Calculated properties

Crystal; Symmetry; System; Theory; Result; lab value
WC-type NbN; -; -; r2SCAN meta-GGA; bulk elastic modulus 332 GPa; NbN (hexagonal epsilon-NbN, P63/mmc): bulk modulus 360 GPa (powder, synchrotron XRD in diamond-anvil cell)
As4 W1 Zn3; P1̄; -; r2SCAN+rVV10; "mass per unit volume 7.67 g/cm3; formation energy ΔEcp relative to the most competing phases 102 meV/atom; E_coh 3.28 eV per atom; total DOS at the Fermi energy 0.17 per eV per atom"; -
B1 Ba2 Cu1 O5; P2₁/m; without spin polarization; r2SCAN meta-GGA; cell volume per atom 16.1 A^3/atom; -
Cr2 Mg1 Te4; Fd3̄m; -; r2SCAN+rVV10; "shear modulus μ 22 GPa; modulus of elasticity in tension 58 GPa"; -